First-principles data

YLuAl2O6 (space group R32, rhombohedral) / PBE (remark: doubtful: the cell and its end members may not have kept one structure) / energy of mixing from YAlO3 and LuAlO3 in the R-3c structure: 0.923 meV/atom
CaCuP(11-20) (space group P6_3/mmc, hexagonal), film thickness 8.1 Å / rev-vdW-DF2 / calculated band gap: 0.66 eV; vs expt.: CaCuP (hexagonal, planar Cu-P sheets, P63/mmc): band gap 0.9 eV (film, optical transmission and reflection)
Cd2PI(11-20) (space group R3m, rhombohedral), film thickness 8.7 Å / LDA / ionization energy: 5.51 eV
ordered AgBr0.75Cl0.25 (space group P-43m, cubic) / r2SCAN / mean electronic relative permittivity: 3.874 / long-wavelength refractive index (mean over directions): 1.968 / birefringence (extraordinary less ordinary index): 0.000